Simulation summary

Task: estimate the HSE06 result for rhombohedral In5NAs3Sb (space group R3m) (remark: doubtful: it includes the strain energy of another functional's geometry).
Answer: formation enthalpy -0.07 eV atom⁻¹

Measurements on PdSe2 (Pbca) at ambient pressure find a volume of 21.20 Å³/atom (diffraction).
Q: What does r2SCAN+SOC give for pyrite-type PdSe2 (at 5 GPa)?
A: The V/N is 19.3 Å^3/atom.

Task: estimate the HISS+SOC result for BiInTe3 (space group R3m).
Answer: calculated lowest direct band-gap energy E_dir 0.362 eV

In the lab, unstrained V2O3 (R-3c) shows an ordered moment of 1.2 μB (for V).
Task: estimate the MS-B86bl result for corundum-type V2O3 (+0.5% biaxial strain in the (11-20) plane).
Answer: near-Fermi-level density of states (DOS, window half-width ≈ 0.2 eV) 0.351 states/eV per atom, spin polarization P close to the Fermi level 100 % and highest spin moment of any atom 1.916 μ_B